Calculated properties

crystal & space group & system & lab value & method & remark & result \\
\hline
LaCuOSe & P4/nmm & - & a = 4.067, c = 8.801 Å & PBEsol & - & unit-cell edge length a 4.017 angstrom; unit-cell edge length c 8.643 angstrom; density 7.084 g/cm3; average nearest-neighbour interatomic distance 2.420 angstrom; shortest Cu–neighbor distance in the first coordination shell 2.483 angstrom; longest Cu–neighbour distance in the first coordination sphere 2.483 angstrom \\
Li₂TaNbO₆ & #146 & +1% [0001] uniaxial strain & - & PBE & - & unit-cell edge length a 5.175 angstrom; unit-cell edge length c 14.10 angstrom; density 5.845 g/cm3; average nearest-neighbour interatomic distance 1.939 angstrom; shortest O–neighbor distance in the first coordination shell 1.899 angstrom; longest O–neighbour distance in the first coordination sphere 2.312 angstrom \\
TaMoSn₂S₈ & #25 & - & - & r²SCAN+D3(BJ) & - & unit-cell edge length a 3.422 angstrom; unit-cell parameter b 12.04 angstrom; unit-cell edge length c 6.160 angstrom; density 5.045 g/cm3; average nearest-neighbour interatomic distance 2.472 angstrom \\
Y₂ScInN₄ & #119 & - & - & r2SCAN & - & unit-cell edge length a 4.775 angstrom; unit-cell edge length c 9.428 angstrom; density 6.081 g/cm3; average nearest-neighbour interatomic distance 2.326 angstrom \\
WMoS₂Se₂ & #156 & -1% (0001) biaxial strain & - & PBE+D3(BJ) & - & unit-cell edge length a 3.181 angstrom; unit-cell edge length c 24.96 angstrom; density 7.617 g/cm3; average nearest-neighbour interatomic distance 2.441 angstrom; shortest Mo–neighbor distance in the first coordination shell 2.397 angstrom; longest Mo–neighbour distance in the first coordination sphere 2.517 angstrom \\
HfZrO4 & Pc & - & - & PBEsol & - & unit-cell edge length a 5.032 angstrom; unit-cell parameter b 5.238 angstrom; unit-cell edge length c 5.053 angstrom; density 8.322 g/cm3; average nearest-neighbour interatomic distance 2.065 angstrom; β (conventional cell) 90.20 deg \\
In₄Ga₂P₃Sb₃ & #8 & -1.6% (001) biaxial strain & - & PBEsol & - & unit-cell edge length a 13.85 angstrom; unit-cell parameter b 4.210 angstrom; unit-cell edge length c 12.31 angstrom; density 5.383 g/cm3; average nearest-neighbour interatomic distance 2.516 angstrom; shortest Ga–neighbor distance in the first coordination shell 2.372 angstrom \\
cupric oxide & #131 & - & CuO (tenorite, C2/c): density = 6.5 g/cm³ (mineral specific gravity) & PBE & - & unit-cell edge length a 2.944 angstrom; unit-cell edge length c 5.160 angstrom; density 5.907 g/cm3; average nearest-neighbour interatomic distance 1.957 angstrom; shortest Cu–neighbor distance in the first coordination shell 1.957 angstrom; longest Cu–neighbour distance in the first coordination sphere 1.957 angstrom \\
Mo₂MnSi & #225 & - & - & PBEsol & not the ground state & unit-cell edge length a 6.001 angstrom; density 8.451 g/cm3; average nearest-neighbour interatomic distance 2.598 angstrom \\
Ruddlesden-Popper Ba₃Zr₂S₇ & #139 & - & a = 4.998, c = 25.502 Å (295 K, diffraction) & PBE & - & unit-cell edge length a 5.024 angstrom; unit-cell edge length c 25.73 angstrom; density 4.188 g/cm3; average nearest-neighbour interatomic distance 2.704 angstrom; shortest Zr–neighbor distance in the first coordination shell 2.514 angstrom; longest Zr–neighbour distance in the first coordination sphere 2.584 angstrom \\
BaNi₂As₂ & #12 & +1.6% (001) biaxial strain & - & PBEsol & - & unit-cell edge length a 12.20 angstrom; unit-cell parameter b 4.177 angstrom; unit-cell edge length c 4.105 angstrom; density 6.822 g/cm3; average nearest-neighbour interatomic distance 2.524 angstrom; shortest Ni–neighbor distance in the first coordination shell 2.313 angstrom \\
Ta₈C₅ & #166 & +1.5% [0001] uniaxial strain & - & PBE & - & unit-cell edge length a 6.225 angstrom; unit-cell edge length c 15.48 angstrom; density 14.46 g/cm3; average nearest-neighbour interatomic distance 2.194 angstrom; shortest C–neighbor distance in the first coordination shell 2.190 angstrom; longest C–neighbour distance in the first coordination sphere 2.213 angstrom \\
NaCrSe₂ & #166 & - & a = 3.729 Å (α-NaFeO2 type, hexagonal axes) & PBEsol & - & unit-cell edge length a 3.717 angstrom; unit-cell edge length c 20.21 angstrom; density 4.798 g/cm3; average nearest-neighbour interatomic distance 2.636 angstrom; shortest Cr–neighbor distance in the first coordination shell 2.530 angstrom; longest Cr–neighbour distance in the first coordination sphere 2.530 angstrom \\
Ba₂TiPbO₆ & #38 & +0.75% (001) biaxial strain & - & r2SCAN & - & unit-cell edge length a 8.238 angstrom; unit-cell parameter b 5.995 angstrom; unit-cell edge length c 5.976 angstrom; density 7.040 g/cm3; average nearest-neighbour interatomic distance 2.138 angstrom; shortest Ti–neighbor distance in the first coordination shell 1.842 angstrom \\
MnFeC2O6 & R-3 & -1.5% biaxial strain in the (0001) plane & - & PBE & - & unit-cell edge length a 4.691 angstrom; unit-cell edge length c 15.86 angstrom; density 3.805 g/cm3; average nearest-neighbour interatomic distance 1.470 angstrom; shortest O–neighbor distance in the first coordination shell 1.296 angstrom; longest O–neighbour distance in the first coordination sphere 1.296 angstrom \\
hexagonal indium nitride & - & -1.5% (11-20) biaxial strain & unstrained InN (wurtzite, P63mc): a = 3.545, c = 5.703 Å, density = 6.78 g/cm³ & PBEsol & - & unit-cell edge length a 3.512 angstrom; unit-cell edge length c 5.630 angstrom; density 7.012 g/cm3; average nearest-neighbour interatomic distance 2.145 angstrom; shortest In–neighbor distance in the first coordination shell 2.145 angstrom; longest In–neighbour distance in the first coordination sphere 2.153 angstrom \\